Computed values

NiPSe3 [R-3] was studied in r²SCAN+rVV10, where its crystal density equals 5.07 g/cm³, its formation energy ΔE_cp relative to the most competing phases equals -38 meV/atom and its cohesive energy equals 3.59 eV/atom. Within r2SCAN, orthorhombic La2SbS5Br [No. 62] is found to have a crystal density of 4.77 g/cm³, a formation energy ΔE_cp relative to the most competing phases of -5 meV/atom and a cohesive energy of 4.58 eV/atom. Within r2SCAN, trigonal NaAl3V2O9 [No. 147] (remark: the magnetic order is undecided) is found to have a net spin moment of 0.13 Bohr magnetons per atom. orthorhombic barium aluminum pentafluoride (BaAlF5) [No. 19] was studied in HSE06, where its computed band gap equals 9.78 eV. trigonal Mg5PbBi2 [No. 164] (compare: mixture) was studied in PBE, where its V_atom (PBE) equals 28.88 Å³/atom and its PBE formation energy equals -0.138 eV/atom. Within r²SCANh, trigonal CsRu(PO4)2 [No. 147] is found to have a computed band gap of 1.85 eV. Within r2SCAN, Tl2Ba4Cu2O9 [Pmmm] is found to have a formation energy ΔE_cp relative to the most competing phases of 12 meV/atom. KNiFeF6 [R-3m] was studied in r²SCAN+U, where its cell volume per atom equals 13.7 Å³/atom. Within r2SCAN, trigonal SrLaZn2Sn2 [No. 164] is found to have a crystal density of 6.01 g/cm³, a formation energy ΔE_cp relative to the most competing phases of 13 meV/atom, a cohesive energy of 3.21 eV/atom and a DOS at E_F of 0.40 per eV per atom. tetragonal Ba4Fe3CrO8 [No. 81] was studied in r2SCAN, where its cell volume per atom equals 15.4 Å³/atom. Within r2SCAN, tetragonal CuHgF4 [No. 140] is found to have a net spin moment of 0.00 Bohr magnetons per atom. hexagonal caesium tetrafluoroaluminate (CsAlF4) [No. 189] was studied in r2SCAN, where its computed band gap equals 8.08 eV. Within HSE06, tetragonal LiScSe2 [No. 122] is found to have a computed band gap of 3.32 eV. Within r2SCAN, tetragonal Be2PdS3 [No. 131] is found to have a net spin moment of 0.00 Bohr magnetons per atom. YNiGa [P-62m] was studied in r2SCAN, where its cell volume per atom equals 17.7 Å³/atom. Within r²SCAN+rVV10, CrVTe2I [Pnma] is found to have a cell volume per atom of 26.4 Å³/atom. tetragonal Na3TaTe4 [No. 114] was studied in PBE, where its computed direct band gap equals 0.87 eV. Within r²SCAN+U, tetragonal lithium iron dioxide (LiFeO2) [No. 96] is found to have a computed band gap of 3.49 eV. beta-lead difluoride was studied in r2SCAN, where its (∂E_g/∂T)_V at T ≈ 300 K (fixed cell, r²SCAN phonons) equals -2.408 meV/K. In the lab, NdScO3 (Pnma) shows a volume of 12.91 Å³/atom (diffraction). orthorhombic neodymium scandium oxide (NdScO3) [No. 62] was studied in r2SCAN, where its cell volume per atom equals 13.0 Å³/atom. cubic MnBe2 [No. 227] (no spin) was studied in r2SCAN, where its cell volume per atom equals 8.2 Å³/atom. orthorhombic ordered Hf0.5Zr0.5Si2 [No. 38] was studied in r2SCAN, where its crystal density equals 6.42 g/cm³, its formation energy ΔE_cp relative to the most competing phases equals 4 meV/atom, its cohesive energy equals 5.73 eV/atom and its DOS at E_F equals 0.21 per eV per atom. Within r²SCAN+rVV10, rhombohedral Cs3PdCl [No. 161] is found to have a formation energy per atom of -0.82 eV/atom. Na3Ca3GaP4 [P63mc] was studied in r2SCAN, where its formation energy per atom equals -0.97 eV/atom. tetragonal Rb2CdF4 [No. 139] was studied in r²SCAN+rVV10, where its net spin moment equals 0.00 Bohr magnetons per atom. cubic YCu3Ni4O12 [No. 204] was studied in r2SCAN, where its maximum magnetic moment on an individual atom equals 0.90 μ_B, its J_s equals 0.25 T, its abs(P(E_F)) equals 100 % and its energy advantage of parallel spin alignment over the best alternative arrangement equals 62 meV per magnetic atom. monoclinic Mg2TaN3 [No. 15] was studied in HSE06, where its formation energy per atom equals -1.17 eV/atom. rhombohedral LiPbF3 [No. 161] was studied in PBE, where its crystal density equals 6.72 g/cm³, its formation energy ΔE_cp relative to the most competing phases equals 36 meV/atom and its cohesive energy equals 4.17 eV/atom. tetragonal CaPd6Al [No. 123] was studied in r2SCAN, where its formation energy per atom equals -0.54 eV/atom. hexagonal V4WN5 [No. 187] was studied in PBE, where its elastic shear modulus equals 255.3 GPa and its tensile modulus equals 611 GPa. Within r²SCAN+U, TiTcO4 [P21/c] is found to have a computed band gap of 0.88 eV. Within r2SCAN, dolerophanite (copper(II) oxysulfate) is found to have a computed direct band gap of 1.12 eV.